compound  symmetry  system  functional  remark  result  lab value
Ta2FeCu  P4/mmm, No. 123  -  r²SCAN-L  -  density of states within about 0.2 eV of the Fermi level 0.704 states/eV per atom; mean Fermi velocity 2.846 10⁵ m/s; spin polarisation near the Fermi level 39.44 %; largest spin moment on one atom 1.433 μB  -
wurtzite HgTe  P63mc  -  WC  -  shear modulus (Hill average) 13.43 GPa; Young's modulus (Hill average) 36.36 GPa; elastic constant C11 60.50 GPa; elastic constant C12 35.46 GPa; elastic constant C13 27.42 GPa; elastic constant C33 72.14 GPa  HgTe (F-43m): shear modulus = 14.7 GPa, Young's modulus = 39.4 GPa (290 K, Hill average from single-crystal stiffnesses)
PtNi6Ge  P-6m2, No. 187  spin polarization neglected  r²SCAN  -  computed band gap 0.0 eV  -
ZrV2C2  Immm  -  PBEsol+DMFT  -  largest lasting moment of a d shell in the paramagnet 0.111 μB; largest instantaneous moment of a d shell 1.748 μB; mass enhancement of the quasiparticles 1.159  -
TaNiSi2  Cmcm, No. 63  at the lattice parameters of ZrNiSi2  PBEsol  -  density of states within about 0.2 eV of the Fermi level 0.462 states/eV per atom; shear modulus (Hill average) 47.15 GPa; Young's modulus (Hill average) 126.7 GPa; Poisson's ratio (Hill average) 0.343; longitudinal speed of sound in a polycrystal 4.804 km/s; transverse speed of sound in a polycrystal 2.347 km/s  -
Ba2AlSnP  P21/m, No. 11  -  r²SCAN  -  volume 35 Å³/atom  -
CdGa2O4 (cadmium gallate)  P-42m, No. 111  -  optB88-vdW  doubtful  hole mass (harmonic mean over directions) 0.765 m_e  -
LiErS2  R-3m, No. 166  -  PBEsol  -  largest spin moment on one atom 2.754 μB  -
Sr2Cu2MgO2Se2  I4/mmm, No. 139  under 16 GPa  HSE06  -  volume 15 Å³/atom  -
Ga2TeSe  P-6m2, No. 187  -  rSCAN  -  hole mass (harmonic mean over directions) 0.248 m_e  -
MnFe4Pd2Ni  P4/mmm  -  r²SCAN  -  density of states within about 0.2 eV of the Fermi level 0.629 states/eV per atom; spin polarisation near the Fermi level -57.83 %; largest spin moment on one atom 3.566 μB  -
La8Y2Sb2SeS3  C2/m, No. 12  -  PET-OMat-S (machine-learned potential)  -  lowest optical phonon at the zone centre (negative if imaginary) -91.87 cm⁻¹  -
In3ScO6  R-3, No. 148  -  DD-r²SCANH  -  computed smallest direct gap 4.381 eV  -
CaMoF6  R-3m  -  r²SCAN  -  volume 13 Å³/atom  -
InGa5P2Sb4  P3m1, No. 156  under 2 GPa  r²SCAN  -  volume 26 Å³/atom  -
TaNi5  P-62m, No. 189  -  r²SCAN  -  volume 12 Å³/atom  -